Simulation summary

| Compound | Theory | Remark | ω_max(Γ) [1/cm] | lab value |
|---|---|---|---|---|
| NaCl-type GaTe | BEEF-vdW | without LO-TO splitting | 59 | GaTe (monoclinic layered, C2/m): highest zone-centre phonon 283 cm⁻¹ (single crystal, 300 K, micro-Raman) |